DFT results

## chalcopyrite cadmium tin diphosphide, ε_biax = -1.5% in the (001) plane
HSE06 results
lattice constant a: 5.843 Å
lattice constant c: 11.78 Å
density: 4.842 g/cm³
mean distance to the nearest neighbour: 2.523 Å
shortest distance from Cd to its first shell of neighbours: 2.566 Å
longest distance from Cd to its first shell of neighbours: 2.566 Å
lab value: unstrained CdSnP2 (chalcopyrite, I-42d): a = 5.9, c = 11.518 Å (298 K), density = 4.86 g/cm³ (from lattice constants)

## Sn2Zr2S5Se3 (space group P3m1), at p = 8 GPa
HSE06+D3 results
lattice constant a: 3.596 Å
lattice constant c: 21.91 Å
density: 5.529 g/cm³
mean distance to the nearest neighbour: 2.547 Å
shortest distance from Se to its first shell of neighbours: 2.619 Å
longest distance from Se to its first shell of neighbours: 2.638 Å

## Al11Ti5 (space group P4mm), +2.4% axial strain in the [110] direction
r²SCAN results
lattice constant a: 3.947 Å
lattice constant c: 16.32 Å
density: 3.502 g/cm³
mean distance to the nearest neighbour: 2.751 Å
shortest distance from Ti to its first shell of neighbours: 2.739 Å
longest distance from Ti to its first shell of neighbours: 2.932 Å

## SrPd2In (space group Pmma), -2% biaxial strain in the (001) plane
r²SCAN results
lattice constant a: 5.546 Å
lattice constant b: 4.379 Å
lattice constant c: 7.336 Å
density: 7.741 g/cm³
mean distance to the nearest neighbour: 2.778 Å
shortest distance from Pd to its first shell of neighbours: 2.678 Å

## MgCu2SiSe4 (space group Pmn21), -0.5% uniaxial strain along [010]
HSE06 results
lattice constant a: 7.994 Å
lattice constant b: 6.797 Å
lattice constant c: 6.541 Å
density: 4.629 g/cm³
mean distance to the nearest neighbour: 2.354 Å
shortest distance from Se to its first shell of neighbours: 2.280 Å
lab value: MgCu2SiSe4 (Pmn21): a = 7.953, b = 6.797, c = 6.507 Å (293 K, diffraction, on the paper's own axes); unstrained MgCu2SiSe4 (orthorhombic, Pmn21): density = 4.676 g/cm³ (single crystal, calculated from X-ray cell)

## C10H6Cl2N2S2 (space group P-1), at p = 4 GPa
HSE06+D3 results
lattice constant a: 5.729 Å
lattice constant b: 6.864 Å
lattice constant c: 12.19 Å
density: 2.057 g/cm³
mean distance to the nearest neighbour: 1.293 Å
shortest distance from N to its first shell of neighbours: 1.290 Å

## PtSeTe (space group P3m1)
rev-vdW-DF2 results
lattice constant a: 3.941 Å
lattice constant c: 15.12 Å
density: 9.838 g/cm³
mean distance to the nearest neighbour: 2.631 Å

## SnGeSi6 (space group C2), I-4 order
PBEsol results
lattice constant a: 7.921 Å
lattice constant b: 11.17 Å
lattice constant c: 5.606 Å
density: 3.405 g/cm³
mean distance to the nearest neighbour: 2.388 Å

## zirconium tritelluride (space group Cmcm), at p = 4.5 GPa
r2SCAN+D3(BJ) results
lattice constant a: 5.816 Å
lattice constant b: 19.39 Å
lattice constant c: 3.835 Å
density: 7.280 g/cm³
mean distance to the nearest neighbour: 2.878 Å
mean distance from the Te site to its first shell of neighbours: 2.958 Å
lab value: ZrTe3 (P21/m) at ambient pressure: density = 6970 kg/m³, or 6.97 g/cm³

## SnY2Te4 (space group Cm), at p = 2 GPa
HSE06 results
lattice constant a: 15.52 Å
lattice constant b: 4.327 Å
lattice constant c: 7.794 Å
density: 5.775 g/cm³
mean distance to the nearest neighbour: 2.998 Å
shortest distance from Y to its first shell of neighbours: 2.982 Å

## V5Si (space group Cmmm), ε_biax = +2% in the (001) plane
r²SCAN results
lattice constant a: 4.160 Å
lattice constant b: 12.53 Å
lattice constant c: 3.060 Å
density: 5.886 g/cm³
mean distance to the nearest neighbour: 2.554 Å
shortest distance from Si to its first shell of neighbours: 2.582 Å

## V5Se4 (space group I4/m)
r²SCAN results
lattice constant a: 9.275 Å
lattice constant c: 3.339 Å
density: 6.598 g/cm³
mean distance to the nearest neighbour: 2.484 Å
shortest distance from V to its first shell of neighbours: 2.465 Å
longest distance from V to its first shell of neighbours: 2.669 Å

## BaCa2Sn (space group Cmcm)
r²SCAN results
lattice constant a: 5.169 Å
lattice constant b: 13.58 Å
lattice constant c: 9.122 Å
density: 3.487 g/cm³
mean distance to the nearest neighbour: 3.384 Å
shortest distance from Ca to its first shell of neighbours: 3.253 Å

## IrNi3Ge2Si2 (space group Pm), +2.4% uniaxial strain along [001]
r²SCAN results
lattice constant a: 5.269 Å
lattice constant b: 3.368 Å
lattice constant c: 6.033 Å
density: 8.838 g/cm³
mean distance to the nearest neighbour: 2.340 Å
shortest distance from Ni to its first shell of neighbours: 2.278 Å

## Pd3V2 (space group I4/mmm), +1.5% axial strain in the [110] direction
r²SCAN results
lattice constant a: 2.710 Å
lattice constant c: 19.31 Å
density: 9.867 g/cm³
mean distance to the nearest neighbour: 2.647 Å
shortest distance from Pd to its first shell of neighbours: 2.633 Å
longest distance from Pd to its first shell of neighbours: 2.885 Å

## SrLu2HfO6 (space group R-3), -2% biaxial strain in the (0001) plane
HSE06 results
lattice constant a: 5.752 Å
lattice constant c: 15.23 Å
density: 8.129 g/cm³
mean distance to the nearest neighbour: 2.132 Å
shortest distance from Sr to its first shell of neighbours: 2.470 Å
longest distance from Sr to its first shell of neighbours: 2.470 Å